Compound & Symmetry & Case & Method & Result & experimental value \\
\hline
Cd5HgTe6 & C2 & - & WC & theoretical smallest direct gap 0.385 eV & - \\
Sr2ZrTiO6 & I4/m & (100) surface, 8.4 Å film & r2SCAN meta-GGA & theoretical smallest direct gap 3.348 eV & - \\
silicon carbide & R3m, No. 160 & - & HSE06 hybrid DFT & theoretical smallest direct gap 3.466 eV; hole eff. mass (directional harmonic avg.) 0.618 m_e & SiC (cubic, F-43m): smallest direct gap = 6.0 eV (300 K); SiC (phase not stated): hole mass = 1 m_e (mean value) \\
CdMgS2 (100) & P-4m2, No. 115 & 6.1 Å thick layer & HLE17 & theoretical smallest direct gap 3.079 eV & - \\
CaBaO2 & Pnma, No. 62 & - & HSE06 hybrid DFT & theoretical smallest direct gap 4.267 eV & - \\
PbCa4Te5 (100) & I4/mmm, No. 139 & 9.0 Å thick layer & r2SCAN meta-GGA & theoretical smallest direct gap 1.568 eV & - \\
BiNa2Rb (110) & Fm-3m, No. 225 & 14.1 Å thick layer & HISS & theoretical smallest direct gap 0.458 eV & - \\
molybdenum ditelluride & P-6m2, No. 187 & ultrathin sheet, 2 monolayers & HISS+SOC & theoretical smallest direct gap 1.211 eV; hole eff. mass (directional harmonic avg.) 0.416 m_e & bulk MoTe2 (P63/mmc): smallest direct gap = 1.06 eV (spectroscopic ellipsometry) \\
CaLiAs (001) & Pnma, No. 62 & 7.8 Å thick layer & HISS & theoretical smallest direct gap 1.408 eV & - \\
Ba2HgAsSb & P21/m & - & HSE06 hybrid DFT & theoretical smallest direct gap 0.750 eV & - \\
BiAlO3 & - & (100) film, about 8 Å thick (on the ordered crystal's own axes), with Sc for the outermost Bi & HSE06 hybrid DFT & theoretical smallest direct gap 3.972 eV & - \\
Y4N2Te3 & C2/m & - & HSE06 hybrid DFT & theoretical smallest direct gap 1.895 eV & - \\